DFT-PBE run on CoAu (P4/mmm) finished: a = 2.759 Å, c = 3.837 Å, ρ = 14.55 g/cm^3, average nearest-neighbor distance = 2.736 Å, shortest interatomic distance = 2.736 Å
DFT (LDA) run on WGeSi (I4mm), (100) surface plane, 6.6 Å slab finished: vacuum work function = 4.85 eV
DFT-PBE run on Al3InN4 (C2/m) finished: mean atomic volume = 9.7 Å³/atom
PET-MAD-S 1.6 (machine-learned potential) run on MgO finished: mean atomic volume = 9.3 Å³/atom; vs experimental value: volume = 9.35 Å³/atom (300 K, diffraction)
DFT (LDA) run on InS (P6_3/mmc), nanosheet, layer count 3 finished: valence band maximum below the vacuum level = 6.13 eV
MACE-MPA-0+D3(BJ) (machine-learned potential) run on ordered In0.5Ga0.5Se0.5Te0.5 (R3m), Sb-on-Se substitution, biaxially strained by -2.4% in the ordered crystal's own (0001) plane, 1 out of 7 finished: substitutional energy = 1.41 eV
DFT-r2SCAN run on 2H-WTe2, nanosheet, thickness 1 layer finished: valence band maximum below the vacuum level = 4.81 eV
PBE+D3(BJ) run on Zr2Se3Te (Cm), sheet, 1 layer (remark: doubtful) finished: DOS within ~0.2 eV of EF = 0.139 states/eV per atom
PBE+D3 run on GaAl5P6 (P3m1), neutral Al monovacancy (site 5 of 5), 36-atom supercell (remark: doubtful: the moment doesn't fit the electron count, so bands are partly filled on this k-mesh) finished: total spin moment ms of the cell = 0.754 μB, largest local spin magnetic moment μ_spin = 0.481 μB
DFT-PBEsol run on BeCo (Pm-3m), (110) surface, 5.5 Å film finished: calculated band gap = 0.00 eV
DFT-r2SCAN run on ordered InP0.5Sb0.5 (R-3m), (11-20) surface plane, 8.0 Å slab finished: DOS within ~0.2 eV of EF = 0.344 states/eV per atom
r2SCAN+D3(BJ)-ATM run on WSeS (C2/m), nanosheet, layer count 4 finished: CBM depth below vacuum = 3.88 eV